Calculated properties

Formula  Symmetry  System  Functional  Remark  Result  experiment
FeNiPt₂  #47  -  DFT (PBE)  -  density of states within about 0.2 eV of the Fermi level 1.015 states/eV per atom; mean Fermi velocity 3.223 10⁵ m/s; spin polarisation near the Fermi level -40.11 %; largest spin moment on one atom 3.023 μB  -
AsNa₂SbZn₂  #99  Sb_As⁰, supercell size: 24 atoms  DFT (PBEsol)  -  mean outward shift of the defect site's first shell of neighbours 0.047 Å; largest shift of a host atom 0.163 Å  -
stishovite (silicon dioxide)  -  Va_Si⁰, biaxially strained by -3.6% in the (001) plane, supercell of 24 atoms, silicon-rich  DFT (r2SCAN)  doubtful: it includes the strain energy of another functional's geometry  defect formation energy 14.94 eV  -
InAlPAs  P3m1  (11-20) surface, 8.1 Å film  DFT (PBEsol)  -  mean distance to the nearest neighbour 2.425 Å; distance between the film's outermost nuclei 7.010 Å; shortest distance between two atoms 2.328 Å  -
FeMnV₂  #123  -  DFT (PBEsol)  -  net moment 0.13 μB/atom  -
CrNiSe₂  #164  S_Se, site fraction 1/18  hybrid DFT (HSE06)  -  net spin moment of the cell 18 μB; largest spin moment on one atom 3.291 μB  -
Ga₂SSe  #156  nanosheet, 2-layer slab  HSE06@PBE  -  computed smallest direct gap 2.640 eV  -
rhombohedral tungsten disulphide  -  nanosheet, 2-layer slab  DFT (PBE)  doubtful  ionization energy 5.20 eV  WS2 (R3m): ionisation energy = 5.74 eV (film, 1 layer)
Ge₃Sn (112̄0) surface  #156  6.3-Å-thick slab passivated with hydrogen  DFT (LDA)  -  ionization energy 5.03 eV  -
PbS₂Sn (010) surface  #38  6.1 Å slab  HSE06@PBE  -  ionization energy 5.14 eV  -
ScAlO₃ (scandium orthoaluminate)  #155  Va_Al⁰, 40-site supercell, all Δμ = 0 relative to the elemental phases  DFT (LDA)  doubtful: it includes the strain energy of another functional's geometry  defect formation energy 12.60 eV  -
Pb2ZrTiO6  I4mm  neutral O vacancy (next to 1 Ti), 30-atom cell, from the pure elements  DFT (LDA)  doubtful: it includes the strain energy of another functional's geometry  defect formation energy 5.60 eV  -
HfZrO₄ (hafnium zirconate)  #115  Cu_Zr, site fraction 1/4  hybrid DFT (HSE06)  -  computed widest gap near the Fermi level 3.797 eV; computed gap between filled and empty levels 1.113 eV; net spin moment of the cell 1 μB; largest spin moment on one atom 0.325 μB  -
Al₃As₂P (100) surface  #119  9.9 Å slab  RPBE  doubtful: it includes the strain energy of another functional's geometry  surface energy 0.72 J/m2  -
B₄NbTa₂Ti  #10  -  DFT (PBEsol)  -  density of states within about 0.4 eV of the Fermi level 0.243 states/eV per atom  -
MgZnO2  R3m  Al substituting for Mg, 14.3% Al  PBE+U  -  computed widest gap near the Fermi level 2.203 eV; computed gap between filled and empty levels 0.000 eV  Mg0.5Zn0.5O (alloy): band gap = 4.5 eV (film, metastable solid solution)
GaB2As3  Cmc21  (110) surface, 16.1 Å film  PBE+D4  -  computed smallest direct gap 1.280 eV  -
layered hexagonal aluminium nitride (101̄0) surface  -  11.5 Å slab  MACE-MPA-0 (machine-learned potential)  -  surface energy 1.71 J/m2  -
wurtzite gallium(III) phosphide  #186  -  revPBE  doubtful: it includes the strain energy of another functional's geometry  energy of formation -0.41 eV/atom  GaP (F-43m): formation enthalpy = -100 kJ/mol, or -0.53 eV/atom (298 K, thermochemical tables)
C₃Nb₂V  #71  -  PET-MAD-S 1.6 (machine-learned potential)  -  transverse speed of sound in a polycrystal 4.707 km/s; elastic Debye temperature 707.9 K  -
As₄Cd₂SbTa  #25  S_As (next to 2 Cd and 2 Sb), site fraction 1/16  DFT (PBEsol)  -  lattice constant a 4.219 Å; lattice constant b 8.616 Å; lattice constant c 5.971 Å; change in volume per atom -2.113 %  -
CdHgSe₂  #160  Cd_Hg⁰, 28-site supercell, all Δμ = 0 relative to the elemental phases  PET-MAD-S 1.6 (machine-learned potential)  -  defect formation energy -1.02 eV  -
IrRhPt6  P-6m2  neutral O interstitial, 24-atom cell  DFT (r2SCAN)  doubtful: the cells may differ in a second way, such as a distortion that only some of them made, so their differences needn't come from the stated change  density of states within about 0.4 eV of the Fermi level 0.967 states/eV per atom  -
Au₅CuSn₆  #164  -  vdW-DF-C09  -  computed band gap 0.00 eV  -